Calculated properties

crystal  symmetry  case  measured  functional  remark  cell volume per atom [A^3/atom]
Mn5Mo2  #139  -  -  r2SCAN meta-GGA  doubtful  15
Na2FeC5N6H4O3  #58  (001) biaxial strain, ε = -1%  unstrained Na2FeC5N6H4O3 (Pnnm): volume 13.72 Å³/atom (293 K, diffraction)  r2SCAN meta-GGA  -  13
dimolybdenum carbide (Mo2C)  #60  (100) biaxial strain, ε = +0.5%  -  r2SCAN meta-GGA  -  12
Ta2Pd4Cu3  #12  -  -  PET-OMat-S (machine-learned potential)  -  15
ScMnRuGe2  I-4m2  -  -  MACE-MPA-0 (machine-learned potential)  -  17
Cs3TaSeTe3  #160  -  -  r2SCAN meta-GGA  -  48
Ca3FeRuSe8  #160  -  -  r2SCAN meta-GGA  -  26
Na3CrO4  #121  -  -  SevenNet-0 (machine-learned potential)  -  15
K3InH2F4  C2/m  -  -  r2SCAN meta-GGA  -  18
C8H32B6CrO2  #14  under 6 GPa  C8H32B6CrO2 (P21/c) at ambient pressure: volume 8.84 Å³/atom (193 K, diffraction)  rVV10  not the ground state; doubtful: the run may have ended in a false, metastable or unconverged electronic or spin state  6
CuSF  #12  -  -  rVV10  -  16
InAl3P4  #38  -  -  OFR2  -  22
RuPd3Ir2Si3  #44  -  -  r2SCAN meta-GGA  -  14
NaSrRhF6  #149  (0001) biaxial strain, ε = +1.6%  -  PET-MAD-S 1.6 (machine-learned potential)  -  15
Nb2Co2SiGe  P-4m2  -1.2% uniaxial strain along [001]  -  GGA-PBEsol  -  15
KBa2O6Br  #148  -  -  r2SCAN meta-GGA  -  15